When InSn2Ge2Te (P-3m1) is calculated with r²SCAN+rVV10, the magnetization M is 0.00 μB per atom.
We ran r²SCAN+rVV10 on Na2TiTeO6 (R3) and found that its modulus of elasticity in shear is 45 GPa and its modulus of elasticity is 117 GPa.
Measurements on Lu2O2S (P-3m1) find a density of 9.02 g/cm³ (hexagonal). When Lu2O2S (P-3m1) is calculated with PBE, the ρ_calc is 8.77 g/cm³, the energy above the convex hull of competing phases is -82 meV/atom and the E_coh is 6.64 eV atom⁻¹.
When RuVF₆ (#2) is calculated with r²SCAN+U, the ρ_calc is 4.47 g/cm³.
We ran r²SCAN linear response on CaMnTc2O6 (R3) and found that its magnon stiffness (linear response) is 429 meV Å² and its Curie temperature T_C in the mean-field approximation (linear-response method) is 752 K.
When TaVN3 (Cmcm) is calculated with r2SCAN (remark: the magnetic order is undecided), the magnetization M is 0.00 μB per atom.
When VTc₂Rh (#25) is calculated with r2SCAN, the magnetization M is 0.00 μB per atom.
We ran DD-r²SCANH on monoclinic ScOF (P21/c) and found that its offset of the lowest direct gap above the band gap computed with DD-r²SCANH is 0.15 eV.
In the lab, KHgF3 (Cmmm) shows a volume of 17.15 Å³/atom (diffraction). When KHgF3 (R-3c) is calculated with r2SCAN, the cell volume per atom is 17.4 Å^3/atom.
When TlBiF₆ (#166) is calculated with HSE06, the calculated minimum vertical gap between the valence and conduction bands is 4.22 eV, the ρ_calc is 5.75 g/cm³ and the energy above the convex hull of competing phases is 186 meV/atom.
When Li₄Ca₃Si₂N₆ (#12) is calculated with AFQMC on cohesion (with the RPA's size correction), the AFQMC cohesive energy is 4.51 eV atom⁻¹ and the relative correlation contribution to the cohesive energy is 41 %.
When NaInSn₂ (#19) is calculated with HSE06, the calculated energy band gap is 0.49 eV.
When Cd₂CoO₄ (#70) is calculated with r²SCAN+U, the largest atomic magnetic moment is 2.98 Bohr magnetons, the μ_0M_s is 0.00 T and the energetic preference for ferromagnetism over the lowest-lying alternative ordering is -45 meV per magnetic atom.
When Ta₂Mo₂BP (#174) is calculated with r2SCAN, the formation energy is -0.62 eV atom⁻¹.
When NaZr₂AsTe₂ (#166) is calculated with r²SCAN+rVV10, the cell volume per atom is 24.9 Å^3/atom.
We ran HSE06 on K₃AsO₄ (#217) and found that its calculated energy band gap is 5.32 eV.